DFT results

## AlAsO4 in P3121
hybrid DFT (HSE06) results
calculated smallest direct band-gap energy Eg,dir: 6.40 eV

## CaGe2O3 in Pnma
HSE06+D3 results
calculated smallest direct band-gap energy Eg,dir: 3.08 eV
calculated SOC-corrected band gap: 2.93 eV
mass density: 4.17 g/cc
decomposition energy (negative if stable): 233 meV/atom

## rhombohedral LaGaO3 in R-3c
hybrid DFT (HSE06) results
calculated smallest direct band-gap energy Eg,dir: 5.63 eV
mass density: 7.26 g/cc
decomposition energy (negative if stable): 17 meV/atom
measured: LaGaO3 (Pnma): band gap 4.4 eV; LaGaO3 (perovskite, Pnma): density 7.208 g/cm³ (from unit-cell volume)

## Al2C in P63/mmc
hybrid DFT (HSE06) results
calculated smallest direct band-gap energy Eg,dir: 1.16 eV

## alpha-Zn3V2O8
hybrid DFT (HSE06) results
calculated smallest direct band-gap energy Eg,dir: 4.60 eV
mass density: 4.86 g/cc
decomposition energy (negative if stable): 29 meV/atom
measured: band gap 2.96 eV (powder, UV-vis absorption edge with integrating sphere), density 5000 kg/m³

## AlGeTe3 in P-31m
HSE06+D3 results
calculated smallest direct band-gap energy Eg,dir: 1.55 eV
calculated SOC-corrected band gap: 1.13 eV
mass density: 5.78 g/cc
decomposition energy (negative if stable): -18 meV/atom

## K2Te in Fm-3m
hybrid DFT (HSE06) results
calculated smallest direct band-gap energy Eg,dir: 2.96 eV
calculated SOC-corrected band gap: 2.70 eV
mass density: 2.48 g/cc
decomposition energy (negative if stable): -181 meV/atom
measured: density 2.51 g/cm³ (fluorite, X-ray)

## pyrite-type SnO2
hybrid DFT (HSE06) results
calculated smallest direct band-gap energy Eg,dir: 2.79 eV
calculated SOC-corrected band gap: 2.68 eV
mass density: 7.61 g/cc
decomposition energy (negative if stable): 115 meV/atom
measured: SnO2 (P42/mnm): band gap 3.5 eV (n-type electrode), band gap 3.6 eV (n-type); SnO2 (rutile, P42/mnm): density 6.85 g/cm³

## GeS2 in Ibam
HSE06+D3 results
calculated smallest direct band-gap energy Eg,dir: 3.29 eV
mass density: 3.06 g/cc
decomposition energy (negative if stable): 40 meV/atom
measured: GeS2 (orthorhombic, Fdd2): density 3.01 g/cm³

## LiMgInO3 in Imm2
hybrid DFT (HSE06) results
calculated smallest direct band-gap energy Eg,dir: 4.59 eV

## CaBr2·2H2O in C2/m
hybrid DFT (HSE06) results
calculated smallest direct band-gap energy Eg,dir: 5.94 eV
calculated SOC-corrected band gap: 5.86 eV

## adamite (Zn2(AsO4)(OH))
r2SCANh results
calculated smallest direct band-gap energy Eg,dir: 4.00 eV
mass density: 4.48 g/cc
decomposition energy (negative if stable): -22 meV/atom
measured: density 4.475 g/cm³ (single crystal, 288 K)

## Ca2Zr3O8 in C2/m
hybrid DFT (HSE06) results
calculated smallest direct band-gap energy Eg,dir: 5.51 eV

## Ba2CdS3 in Pnma
hybrid DFT (HSE06) results
calculated smallest direct band-gap energy Eg,dir: 3.17 eV
calculated SOC-corrected band gap: 3.14 eV

## Ca2BiScO6 in P21/c
hybrid DFT (HSE06) results
calculated smallest direct band-gap energy Eg,dir: 3.93 eV

## Na2Ca3I8 in R-3m
hybrid DFT (HSE06) results
calculated smallest direct band-gap energy Eg,dir: 4.96 eV
mass density: 3.55 g/cc
decomposition energy (negative if stable): 18 meV/atom